{"compound": "yttrium niobate", "space_group": "P-4m2", "system": "P = 12 GPa", "method": "DFT-PBEsol", "remark": "doubtful", "hole mass (harmonic mean over directions) [m_e]": 1.376}
{"compound": "ScInO3", "space_group": "R32", "method": "DFT-r2SCAN", "remark": "doubtful", "hole mass (harmonic mean over directions) [m_e]": 1.429}
{"compound": "Mo2Se3Te", "space_group": "P3m1", "system": "-2.4% (0001) biaxial strain", "method": "PBE+D2", "remark": "doubtful", "hole mass (harmonic mean over directions) [m_e]": 1.663}
{"compound": "La2ScGaO6", "space_group": "Fm-3m", "method": "DFT-r2SCAN", "remark": "doubtful", "hole mass (harmonic mean over directions) [m_e]": 0.975}
{"compound": "TaNb2PO10", "space_group": "Pm", "method": "DFT-r2SCAN", "hole mass (harmonic mean over directions) [m_e]": 1.933}
{"compound": "AlGa2S6Sc", "space_group": "Cm", "system": "P = 3 GPa", "method": "DFT-PBE", "remark": "doubtful", "hole mass (harmonic mean over directions) [m_e]": 0.844}
{"compound": "aluminium telluride", "space_group": "R3", "method": "DFT-PBE", "remark": "doubtful", "hole mass (harmonic mean over directions) [m_e]": 0.476}
{"compound": "cubic cesium lead tribromide", "space_group": "Pm-3m", "system": "shear strain of +4.5% between the [110] and [001] directions", "method": "WC", "hole mass (harmonic mean over directions) [m_e]": 0.139, "energy relative to the unstrained cell [meV/atom]": 1.007, "shear stress [GPa]": 0.176, "measured": "unstrained CsPbBr3 (Pnma): hole mass 0.24 m_e (single crystal, angle-resolved photoelectron spectroscopy)"}